First-principles data

CaAlZrF9 (space group P1) by HSE06 => mean atomic volume 16.0 Å^3/atom
AgBi2O2I3 (space group P4/nmm) by r2SCAN+rVV10 => mean atomic volume 25.5 Å^3/atom
BeCN2 (space group P-4m2) by r2SCAN => mean atomic volume 6.1 Å^3/atom
EuBi2O4 (space group R-3m) by r2SCAN+rVV10 => mean atomic volume 17.7 Å^3/atom
FeSi (space group P21/c), no spin by r2SCAN => mean atomic volume 10.6 Å^3/atom
KCu5S4 (space group Amm2), spin-unpolarized by r2SCAN => mean atomic volume 17.9 Å^3/atom
Y2BiO3Br3 (space group C2/m) by r2SCAN+rVV10 => mean atomic volume 20.4 Å^3/atom
ScRuP (space group P-62m) by PBE => mean atomic volume 15.0 Å^3/atom
Cs3FeWO5 (space group Cmc21) by r2SCAN+U => mean atomic volume 26.4 Å^3/atom
Na2AgInF7 (space group Imma) by r2SCAN => mean atomic volume 14.7 Å^3/atom
YAu2Si2 (space group I4/mmm) by r2SCAN => mean atomic volume 18.4 Å^3/atom
LaHfSbO6 (space group P-6c2) by r2SCAN => mean atomic volume 14.5 Å^3/atom
osmium dioxide (space group Pmn21) by r2SCAN => mean atomic volume 10.5 Å^3/atom; vs experiment: OsO2 (P42/mnm): volume 10.75 Å³/atom (diffraction)
LiBC2O6 (space group Pnn2) by PBE0 => mean atomic volume 9.8 Å^3/atom
anhydrous zinc sulfate (space group C2221) by PBE => mean atomic volume 15.4 Å^3/atom; vs experiment: ZnSO4 (Pnma): volume 11.55 Å³/atom (diffraction)
Li2FeO3 (space group R-3c) by r2SCAN => mean atomic volume 7.9 Å^3/atom
NaTiCl4 (space group Fmmm) by r2SCAN => mean atomic volume 26.1 Å^3/atom
NiRhF6 (space group R-3) by r2SCAN+U => mean atomic volume 11.9 Å^3/atom
NaSi2As2 (space group C2/m) by r2SCAN => mean atomic volume 23.5 Å^3/atom
K2CoI4 (space group P-421c) by r2SCAN => mean atomic volume 48.3 Å^3/atom
VRuAs (space group P4/nmm) by r2SCAN => mean atomic volume 14.9 Å^3/atom
Ca4Mg7N8 (space group P3m1) by r2SCAN => mean atomic volume 12.9 Å^3/atom
PbBeF4 (space group P21/m) by r2SCAN+rVV10 => mean atomic volume 14.0 Å^3/atom; vs experiment: PbBeF4 (Pnma): volume 12.91 Å³/atom (diffraction)
CuGaI4 (space group I-4) by r2SCAN => mean atomic volume 37.8 Å^3/atom; vs experiment: volume 35.91 Å³/atom (diffraction)